Simulation summary

Compound & Space group & Case & experiment & Method & Remark & Result \\
\hline
KCuH2Te2 & Pm & - & - & LDA+U & - & directionally averaged hole effective mass (harmonic mean) 0.464 mₑ \\
CdVO3 & Cmcm & - & - & PBE0 & - & computed band gap E_g 3.82 eV \\
MgHfTa2O8 & C2 & - & - & PBE & doubtful & directionally averaged hole effective mass (harmonic mean) 2.734 mₑ \\
Ge3C & P-4m2 & - & - & GFN1-xTB (tight binding) & - & bulk modulus B 96 GPa \\
LuYZrTa & Pmm2 & -1.5% biaxial strain in the (001) plane & - & SevenNet-l3i5 (machine-learned potential) & - & V/N 24.5 Å3/atom \\
thallium(I) iodide (TlI) & - & two-dimensional (2D) nanosheet & - & LDA & without LO-TO splitting & highest-frequency Γ mode without LO–TO splitting 94 cm^-1 \\
PdS2 & Pa-3 & on the lattice of PdSe2 & PdS2 (Pbca): highest zone-centre phonon = 482 cm⁻¹ (film, 10 nm, polarized Raman) & PBEsol & without LO-TO splitting & highest-frequency Γ mode without LO–TO splitting 424 cm^-1 \\
CaSn2ZnO4 & P4mm & - & - & PBE+D3(BJ) & doubtful & directionally averaged hole effective mass (harmonic mean) 1.047 mₑ \\
Pd3Au & Pm-3m & in the Ag3Au lattice & - & PBEsol & - & lowest zone-center optical phonon frequency (negative if imaginary) 102.4 cm^-1 \\
W2Mo3N5 & P-6m2 & -1.6% biaxial strain in the (0001) plane & - & PBEsol & - & computed band gap E_g 0.00 eV \\
Heusler MnNi2Ge & - & - & - & PBE & - & density of states N(E) averaged over approximately E_F ± 0.2 eV 0.668 states/eV per atom; ⟨v_F⟩ 4.023 10⁵ m/s; spin polarization P close to the Fermi level -25.50 %; largest local spin magnetic moment μ_spin 3.269 μB \\
Fe3Co4PtNi4 & Pmm2 & - & - & EAM (force field) & - & bulk modulus B 168 GPa \\
MnTi2S2Se2 & C2/m & - & - & PBEsol & - & theoretical density 5.196 g cm⁻³; average nearest-neighbour interatomic distance 2.452 Å; lattice constant a 12.92 Å; lattice parameter b 3.425 Å; unit-cell parameter c 5.988 Å; ∠(a, c) of the conventional cell 115.9 ° \\
cubic perovskite caesium cadmium bromide & - & - & CsCdBr3 (P63/mmc): optical gap = 4.1 eV (experimental value quoted from earlier work) & r2SCAN & - & computed direct band gap 1.752 eV \\
RuPdZnPb & P4mm & -0.8% equibiaxial strain in (001) & - & PET-MAD-S 1.6 (machine-learned potential) & - & strain energy 1.294 meV per atom; mean in-plane stress (negative in compression) -1.553 GPa \\
RuPtNi2Si4 & Pm & [100] axis strained uniaxially by +1.5% & - & LDA & - & density of states N(E) averaged over approximately E_F ± 0.2 eV 0.320 states/eV per atom \\
TiWN2 & P-6m2 & - & - & r2SCAN & - & density of states N(E) averaged over approximately E_F ± 0.4 eV 0.526 states/eV per atom \\
Na2PtH6 & Fm-3m & - & - & RPBE & - & computed direct band gap 4.472 eV \\
Nb3AsP2 & Cm & Cm-type order, 25% pairs of dissimilar atoms & - & PET-MAD-S 1.6 (machine-learned potential) & - & V/N 16.5 Å3/atom \\
silver metavanadate (AgVO3) & Fd-3m & in the AgSbO3 lattice & - & PET-MAD-S 1.6+D3(BJ) (machine-learned potential) & - & polycrystalline longitudinal elastic wave velocity v_l 4.860 km s⁻¹; v_t (polycrystal) 1.954 km s⁻¹; Debye temperature from elastic constants 276.4 K \\
Zn2GaAl3O8 & R-3m & - & - & r2SCAN & - & heat of formation -2.72 eV per atom \\
cubic double perovskite BYNO & - & -0.75% equibiaxial strain in (001) & - & r2SCAN & - & strain energy 2.038 meV per atom; mean in-plane stress (negative in compression) -2.587 GPa \\
tin(IV) nitride (Sn3N4) & I-43d & - & Sn3N4 (Fd-3m): band gap = 1.6 eV (powder, soft X-ray absorption and emission spectroscopy) & PBE0@PBE & - & computed direct band gap 1.593 eV \\
Pt3Zn3GaSn & Amm2 & - & - & PBE & - & heat of formation -0.33 eV per atom \\
TaNb2P3 & C2 & - & - & PET-OMAD-S (machine-learned potential) & - & isotropic shear modulus μ (Hill approximation) 98.48 GPa; VRH-averaged elastic modulus E 250.9 GPa; energy relative to the Cc ordering -0.238 meV per atom \\
D022 tantalum trialuminide & I4/mmm & [110] axis strained uniaxially by +2% & unstrained TaAl3 (I4/mmm): volume = 15.75 Å³/atom (293 K, diffraction) & EAM (force field) & - & V/N 16.9 Å3/atom \\
perovskite sodium zinc fluoride & - & -1.5% equibiaxial strain in (001) & NaZnF3 (Pnma): a = 5.579, b = 7.765, c = 5.409 Å (293 K, diffraction, on the paper's own axes) & r2SCAN & - & lattice constant a 5.509 Å; lattice parameter b 7.590 Å; unit-cell parameter c 5.437 Å; theoretical density 4.247 g cm⁻³; average nearest-neighbour interatomic distance 2.061 Å; shortest Na–neighbor distance in the first coordination shell 2.243 Å \\
Ge3Si & C2/m & +2% uniaxial strain along [001] & - & Tersoff (force field) & - & lowest zone-center optical phonon frequency (negative if imaginary) 111.9 cm^-1 \\
HfZr2N3 & P-3m1 & - & - & r2SCAN & - & V/N 11.9 Å3/atom \\
HfMoN2 & P-6m2 & under biaxial strain of +2.4% in the (11-20) plane, other dimensions fixed & - & PBE & - & density of states N(E) averaged over approximately E_F ± 0.2 eV 0.401 states/eV per atom; mean in-plane stress (negative in compression) 16.01 GPa \\
gamma-GeTe & Pnma & +2% biaxial strain in the (001) plane & unstrained GeTe (Fm-3m): volume = 27.16 Å³/atom (diffraction) & r2SCAN+rVV10 & - & V/N 27.8 Å3/atom \\
Ti2NbVO8 & Pmmm & -1.5% equibiaxial strain in (001) & - & PBE & - & V/N 10.6 Å3/atom \\